| compound | symmetry | case | functional | remark | volume [Å³/atom] | measured |
|---|---|---|---|---|---|---|
| hexagonal NbMoSe4 | P-6m2, No. 187 | -1.2% biaxial strain in the (0001) plane | GFN1-xTB (tight binding) | doubtful: it relaxed to a cell whose proportions differ from the given one's by over 8% | 18.4 | - |
| trigonal MgZn3S2Te2 | P3m1, No. 156 | - | PET-OMAD-S (machine-learned potential) | - | 24.4 | - |
| CoPt2Ni | P3m1 | -1.5% biaxial strain in the (0001) plane | PBEsol | - | 12.9 | - |
| rhombohedral ordered Ge2.5Si0.5N4 | R-3m, No. 166 | -1.6% biaxial strain in the (0001) plane | PBEsol | - | 9.4 | - |
| rhombohedral B2PSb | R3m, No. 160 | - | r2SCAN | - | 14.8 | - |
| orthorhombic Co2Pd | Immm, No. 71 | +1.5% biaxial strain in the (001) plane | MEAM (force field) | - | 12.7 | - |
| orthorhombic BaCo2CN | Fmmm, No. 69 | - | MACE-MPA-0 (machine-learned potential) | - | 17.1 | - |
| Ga2AlN3 | P3m1 | P3m1 order with 33% unlike pairs | MACE-MPA-0 (machine-learned potential) | - | 11.4 | - |
| monoclinic ZrTaWSi6 | P2, No. 3 | +0.75% uniaxial strain along [010] | PBEsol | - | 14.6 | - |
| hexagonal GaAs (gallium arsenide) | P6_3/mmc, No. 194 | at 4 GPa | PET-OMat-S (machine-learned potential) | - | 18.8 | GaAs (F-43m) at ambient pressure: volume 22.59 Å³/atom (diffraction) |
| hexagonal YSbTe4 | P-6m2, No. 187 | at 4.5 GPa | PBEsol | - | 29.2 | - |
| tetragonal FeCl2 (ferrous chloride) | P4_2/mnm, No. 136 | -2.4% biaxial strain in the (001) plane | PBE | not the ground state | 20.5 | unstrained FeCl2 (R-3m): volume 21.91 Å³/atom (diffraction) |
| NiAs-type NiBi | P63/mmc | - | PBEsol | - | 18.9 | - |
| orthorhombic Hf3SiO8 | Immm, No. 71 | Imm2 order | SevenNet-0 (machine-learned potential) | - | 11.5 | - |
| zinc blende beryllium oxide | - | - | PBEsol | - | 6.9 | BeO (P63mc): volume 6.90 Å³/atom (diffraction) |
| tetragonal W2CoC2 | P4/mbm, No. 127 | - | PBE | - | 10.2 | - |
| tetragonal LaLuAl2O6 | I-42m, No. 121 | +3.6% uniaxial strain along [001] | PET-OMAD-S (machine-learned potential) | - | 10.6 | - |
| cuprite (cuprous oxide) | - | - | PBEsol+D3(BJ) | - | 12.3 | volume 12.97 Å³/atom (diffraction) |
| hexagonal YLiSi | P-62m, No. 189 | - | PET-OMat-S (machine-learned potential) | - | 20.1 | - |
| orthorhombic FeNiB2 | Amm2, No. 38 | - | MACE-MPA-0 (machine-learned potential) | - | 7.8 | - |
| gamma-Nb4N3 | I4/mmm | - | PET-MAD-S 1.6 (machine-learned potential) | - | 12.0 | - |
| hcp Ru | P63/mmc | -3% biaxial strain in the (10-10) plane | PET-OMAD-S (machine-learned potential) | - | 12.8 | unstrained Ru (P63/mmc): volume 13.55 Å³/atom (diffraction) |
| tetragonal Sr2HfTiO6 | P4/mmm, No. 123 | at 12 GPa | PBE | - | 12.4 | - |
| tetragonal PbCdSTe | P4/mmm, No. 123 | at 1 GPa | PBE | - | 28.0 | - |
| trigonal Al2NP | P3m1, No. 156 | - | PET-OMAD-S (machine-learned potential) | - | 15.0 | - |
| orthorhombic TiTaNbN3 | Imm2, No. 44 | +1% uniaxial strain along [010] | PET-MAD-S 1.6 (machine-learned potential) | - | 10.4 | - |
| KNbS3 | R3m | - | SevenNet-l3i5+D3(BJ) (machine-learned potential) | - | 23.0 | - |
| orthorhombic Ti2SiO6 | C222, No. 21 | - | SevenNet-0+D3(BJ) (machine-learned potential) | - | 17.8 | - |
| cubic cesium antimonide | - | -3% uniaxial strain along [110] | PET-OMat-S (machine-learned potential) | - | 50.6 | - |
| LiF (lithium fluoride) | - | +0.5% biaxial strain in the (001) plane | RPBE+D3 | - | 8.5 | unstrained LiF (Fm-3m): volume 8.17 Å³/atom (diffraction) |
| rhombohedral Cd4MnSe5 | R3m, No. 160 | - | revPBE | - | 30.0 | - |
| monoclinic Sn3Ge2SiN8 | Pm, No. 6 | - | PBEsol | - | 14.1 | - |